Calculated properties

- KInH2O2 (space group Amm2): SevenNet-l3i5 (machine-learned potential) mean atomic volume 14.9 Å^3/atom
- GePd3Y (space group P4mm, #99): r2SCAN mean atomic volume 18.2 Å^3/atom
- CdHg3STe3 (space group Pmm2, #25), +1.5% [100] uniaxial strain: Stillinger-Weber (force field) energy relative to the unstrained structure 1.044 meV atom⁻¹, axial stress under uniaxial loading (tensile positive) 0.719 GPa
- AlAsGaN (space group R3m, #160), (0001) biaxial strain, ε = +0.75%: r2SCAN mean atomic volume 16.8 Å^3/atom
- S4SnV (space group P-3m1, #164), +2% [1-100] uniaxial strain: PBE+D3(BJ) mean atomic volume 19.8 Å^3/atom
- S3Sb2 (space group R-3m, #166): HSE06 computed bandgap energy 0.56 eV; vs observed: S3Sb2 (Pnma): band gap = 1.62 eV
- cubic perovskite F3KZn, -1.5% [001] uniaxial strain: PBE (remark: doubtful) directional harmonic mean hole mass ⟨1/mh*⟩⁻¹ 1.145 m0
- BBe2F2LiO3 (space group R32, #155): GW (G0W0 from PBE) computed smallest valence-to-conduction band gap at the same k-point 9.291 eV
- cubic spinel CdCr2O4, ↑↓↑↓ spin stacking of (001) planes: PBE (remark: doubtful: it includes the strain energy of another functional's geometry) energy relative to the FM-initialized state 4.84 meV per Cr atom
- GeHgIr4Mn2 (space group R-3m, #166), (0001) biaxial strain, ε = -3%: PET-OMat-S (machine-learned potential) energy relative to the unstrained structure 27.66 meV atom⁻¹, mean biaxial stress (tension positive) -9.691 GPa
- O3PbRb2 (space group Cmc2_1, #36), (001) biaxial strain, ε = -1%: PET-MAD-S 1.6 (machine-learned potential) mean atomic volume 20.2 Å^3/atom; vs observed: unstrained O3PbRb2 (Cmc21): volume = 20.34 Å³/atom (diffraction)
- Ge3Ta5 (space group I4/mcm, #140), (001) biaxial strain, ε = -0.75%: PBEsol DOS within ~0.4 eV of EF 0.372 states/eV per atom, energy relative to the unstrained structure 2.142 meV atom⁻¹, mean biaxial stress (tension positive) -3.042 GPa
- CoHf3Os4Ti6 (space group P6_3/mmc, #194): PBE formation energy from the elements -0.36 eV atom⁻¹
- Ge2S3Sn (space group I4/mmm, #139), at the lattice parameters of SnGe2Se3: SevenNet-0 (machine-learned potential) lowest zone-centre optic mode frequency (negative when imaginary) -165.6 cm-1
- CoFeNi2 (space group P4mm, #99): MACE-MPA-0 (machine-learned potential) mean atomic volume 11.2 Å^3/atom
- BaF3Li (space group Pm-3m, #221): LDA mean atomic volume 11.9 Å^3/atom
- AlCuNiRu (space group P4mm, #99), -1% [001] uniaxial strain: r2SCAN DOS within ~0.2 eV of EF 0.939 states/eV per atom, average band velocity magnitude at EF 2.713 10⁵ m/s
- HfMoN2 (space group P-6m2, #187), at the lattice parameters of HfZrN2: PBEsol DOS within ~0.2 eV of EF 0.680 states/eV per atom
- Co2F2O4Se (space group C2/c, #15): r2SCAN magnetic moment 0.00 μB/atom
- Si8Ta3Ti (space group C222, #21), +2.4% [010] uniaxial strain: LAK mean atomic volume 14.7 Å^3/atom
- ordered Hf0.5Zr0.5O2 (space group P-4m2, #115): PBE (remark: without LO-TO splitting) top zone-centre optical mode 640 cm-1
- CoFe3MnNi (space group P4mm, #99), at the lattice parameters of Fe3CoPdNi: PBEsol DOS within ~0.2 eV of EF 1.244 states/eV per atom, spin polarization ratio near the Fermi energy -3.10 %, maximum spin magnetic moment on a single atom 2.710 μB
- C14 Laves phase Fe2Ti (space group P6_3/mmc, #194), +3% [11-20] uniaxial strain: RPBE magnetic moment 0.62 μB/atom
- Al5As5Ga2P2 (space group R3m, #160): PET-MAD-S 1.6 (machine-learned potential) G_VRH 41.98 GPa, modulus of elasticity (Hill average) 105.1 GPa, VRH Poisson's ratio 0.251, Vickers hardness (empirical model) 6.339 GPa, polycrystalline P-wave velocity 5.765 km s⁻¹, aggregate shear-wave velocity VS 3.323 km s⁻¹